First-principles data

| Formula | Symmetry | Case | Theory | Remark | Heat of formation [eV atom⁻¹] | lab value |
|---|---|---|---|---|---|---|
| cuprostibite (Cu2Sb) | - | - | r2SCAN | doubtful: it includes the strain energy of another functional's geometry | 0.03 | formation enthalpy = -12 kJ/mol (thermochemical compilation) |
| SnGe3 | Pmn2_1, No. 31 | - | PBE | - | 0.04 | - |
| SrCaOsH6 | F-43m | - | MACE-MPA-0+D3(BJ) (machine-learned potential) | - | -0.68 | - |
| Zn5S2Se2Te | Imm2 | - | r2SCAN | doubtful: it includes the strain energy of another functional's geometry | -0.82 | - |
| Cs4SnGeI11Cl | Cm, No. 8 | - | PBEsol | - | -1.11 | - |
| Pb2SSe | P4/nmm | - | r2SCAN | - | -0.67 | - |
| GeHf3Si2N8 | Pm, No. 6 | - | PET-OMat-S (machine-learned potential) | - | -1.08 | - |
| Co3AlFe2 | P-3m1, No. 164 | - | PBE | - | -0.26 | - |
| Ag4LiZn3 | Im-3m, No. 229 | - | PBE+D3(BJ) | doubtful: it includes the strain energy of another functional's geometry | -0.13 | - |
| Lu2HgS4 | Fd-3m | - | SevenNet-l3i5 (machine-learned potential) | - | -1.53 | - |
| Al2O3 | Pbcn | - | r2SCAN | doubtful: it includes the strain energy of another functional's geometry | -3.20 | Al2O3 (α, R-3c): formation enthalpy = -1669.8 kJ/mol, or -3.4613 eV/atom (298 K) |
| Lu3Sc5Te | P-62m, No. 189 | - | PBEsol | doubtful: it includes the strain energy of another functional's geometry | -0.28 | - |
| NiCdSb4 | P2_1/c, No. 14 | - | PET-OMat-S (machine-learned potential) | - | -0.01 | - |
| InGa2Al2P5 | R3m, No. 160 | - | vdW-DF2 | doubtful: it includes the strain energy of another functional's geometry | -0.49 | - |
| MoReS4 | Pm, No. 6 | - | WC | doubtful: it includes the strain energy of another functional's geometry | -0.71 | - |
| LiAg2In2 | R-3m, No. 166 | - | PET-MAD-S 1.6 (machine-learned potential) | - | -0.15 | - |
| Y3InGa2N6 | Cm, No. 8 | - | r²SCAN+SOC | doubtful: it includes the strain energy of another functional's geometry | -0.93 | - |
| Sr2PdAu3Ge4 | C222, No. 21 | - | SCAN | doubtful: it includes the strain energy of another functional's geometry | -0.68 | - |
| Cu5Al | C2/m, No. 12 | - | PBE | - | -0.09 | - |
| Pd3PtGeSi3 | Pm | - | r2SCAN | doubtful: it includes the strain energy of another functional's geometry | -0.53 | - |
| LiPt | P-6m2 | - | PBEsol | doubtful: it includes the strain energy of another functional's geometry | -0.54 | - |
| BiSbGa2Te6 | Pm, No. 6 | two-dimensional (2D) nanosheet, 1 layer | LDA | doubtful: it includes the strain energy of another functional's geometry | -0.12 | - |
| Sr2HgBi2 | Ibam, No. 72 | - | PBE+D3 | - | -0.67 | - |
| 2H-VTe2 | - | - | r2SCAN | doubtful: it includes the strain energy of another functional's geometry | -0.41 | - |
| Sr2TiSnO6 | I4/m, No. 87 | - | SevenNet-l3i5+D3(BJ) (machine-learned potential) | - | -2.79 | - |
| SnP2S6 | R3, No. 146 | - | optB88-vdW | doubtful: it includes the strain energy of another functional's geometry | -0.42 | - |
| HfZr4CN4 | R3m, No. 160 | - | PBEsol | - | -1.79 | - |
| IrPtCoAl3 | P4mm | - | PET-OMat-S (machine-learned potential) | - | -0.82 | - |
| GaFe3O6 | R3, No. 146 | - | PBEsol | - | -1.40 | - |
| BaSr3Ag8As8 | I4/mmm | - | PET-OMAD-S (machine-learned potential) | - | -0.46 | - |
| α-quartz GeO2 | P3_221, No. 154 | - | PBE+D3(BJ) | - | -1.53 | formation enthalpy = -550 kJ/mol, or -1.9 eV/atom (298 K, thermochemical tables) |
| TaNbTiVSe8 | P-1, No. 2 | - | PET-OMat-S (machine-learned potential) | - | -0.72 | - |